DFT results

Q: What does MACE-MPA-0 (machine-learned potential) give for Zr8CuNiGa2 (P422) (remark: doubtful: the cell is unstable against strain in DFT)?
A: The polycrystalline shear modulus in the Voigt-Reuss-Hill approximation is 30.57 GPa, the VRH Young's modulus is 83.37 GPa, the C11 is 142.0 GPa, the C12 is 99.43 GPa, the C13 is 75.39 GPa and the C33 is 135.6 GPa.

Q: What does r2SCANh give for sodium bismuth disulfide (NaBiS2) (R3m) (R3m order with 40% unlike pairs)?
A: The calculated energy band gap is 2.08 eV.
When NaBiS2 (alloy, Fm-3m) is measured, the band gap is 1.4 eV (nanostructure, optical absorption).